N12 run on orthorhombic barium monosilicide in Imma finished: cell volume per atom = 26.5 Å3/atom; vs measured: BaSi (Cmcm): volume = 30.97 Å³/atom (diffraction)
DD-PBE0 run on CaBaSe2 in R-3m finished: computed band gap Eg = 2.96 eV
DFT-PBEsol run on tetragonal CuNbZn₂ in P4/mmm finished: bulk elastic modulus = 149 GPa
PET-MAD-S 1.6 (machine-learned potential) run on orthorhombic PdPtW in Cmcm, +3.6% (100) biaxial strain finished: lowest optical phonon frequency at Γ (imaginary shown as negative) = 65.25 1/cm
r²SCAN+D3(BJ)-ATM run on monoclinic HfO₆Sr₂Zr in Cm finished: ε∞ (isotropic average) = 3.704, directionally averaged long-wavelength refractive index = 1.925
DFT-PBEsol run on tetragonal Co₂IrNb in P4/mmm, (110)-plane biaxial strain: +1.6%, cell clamped out of plane finished: lowest optical phonon frequency at Γ (imaginary shown as negative) = 139.0 1/cm, total EPC strength λ = 0.248, electron MFP at 300 K = 9.017 nm
DFT-r2SCAN run on monoclinic ordered In₂.₅Ga₀.₅Te₂ in C2/m finished: cell volume per atom = 30.0 Å3/atom
DFT-HSE06 run on triclinic AgAl₂CuSe₂Te₂ in P1 finished: highest Γ-point phonon frequency of the simulation cell = 354.8 1/cm, mixing energy relative to CuAlSeTe and AgAlSeTe in the Cc structure = 7.588 meV atom⁻¹
optB88-vdW run on orthorhombic Cu₂Se₃Si in Imm2 finished: E_form = -0.25 eV/atom
r²SCAN+rVV10 run on Hf2Pt2Se7Te in P3m1, at 8 GPa finished: cell volume per atom = 20.9 Å3/atom
DFT-PBEsol run on YLa in P-6m2 finished: computed band gap Eg = 0.00 eV; vs measured: YLa (phase not stated): band gap = 0 eV (a metal, no gap)
DFT (LDA) run on monoclinic Ge₃SSe₃Sn₃Te₂ in Cm (remark: doubtful: it includes the strain energy of another functional's geometry) finished: E_form = -0.28 eV/atom
DFT-r2SCAN run on Au4Co3 in I4/mmm (remark: doubtful: it relaxed to a cell whose proportions differ from the given one's by over 8%) finished: near-Fermi-level density of states (DOS, window half-width ≈ 0.2 eV) = 0.457 states/eV per atom, degree of spin polarisation around EF = -39.40 %, maximum site-projected spin moment = 2.148 μ_B
AM05 run on orthorhombic AgC₄InN₂P₂ in Cmm2 finished: electron effective mass m* = 1.47 mₑ
DFT-r2SCAN run on cubic PdV₂ in Fd-3m finished: near-Fermi-level density of states (DOS, window half-width ≈ 0.2 eV) = 1.042 states/eV per atom, directionally averaged bare plasma frequency = 4.222 eV, orientationally averaged ρλ figure of merit = 8.702 10⁻¹⁶ Ω m², energy relative to the P4/nmm phase = 130.2 meV atom⁻¹
r²SCAN+D3(BJ)-ATM run on monoclinic CaO₈P₂Sn in C2/m finished: E_form = -2.58 eV/atom
GFN1-xTB (tight binding) run on monoclinic MoS₄Zr in Pm, (001)-plane biaxial strain: +3%, cell clamped out of plane (remark: doubtful: it relaxed to a cell whose proportions differ from the given one's by over 8%) finished: ΔE vs. the undeformed cell = 18.43 meV atom⁻¹, mean biaxial stress (tension positive) = 4.762 GPa
r²SCAN+rVV10 run on trigonal CaF₆InV in P312, -0.75% [0001] uniaxial strain finished: maximum site-projected spin moment = 1.646 μ_B
HISS+SOC run on rhombohedral HgMg₂S₂Se in R3m finished: cell volume per atom = 24.5 Å3/atom
BEEF-vdW run on triclinic Ba₂Ca₂GaSn in P-1 finished: near-Fermi-level density of states (DOS, window half-width ≈ 0.4 eV) = 0.810 states/eV per atom, mixing energy relative to BaCaGa and BaCaSn in the C2/m structure = -7.178 meV atom⁻¹
DFT (LDA) run on Si2SeS3 in P21 finished: electron effective mass m* = 0.49 mₑ
N12 run on monoclinic I₆Sn₂V in C2/m finished: total magnetic moment per atom = 0.33 μB/atom
PET-MAD-S 1.6 (machine-learned potential) run on CaP4 in P21/c finished: Hill shear modulus = 26.40 GPa, VRH-averaged elastic modulus E = 67.30 GPa, Poisson's ratio (Voigt–Reuss–Hill average) = 0.275, longitudinal wave velocity of the polycrystalline aggregate = 6.013 km s⁻¹, aggregate shear-wave velocity VS = 3.351 km s⁻¹, ΘD (elastic) = 389.7 K
WC run on monoclinic Ge₁₀PbSn in Cm finished: computed band gap Eg = 0.00 eV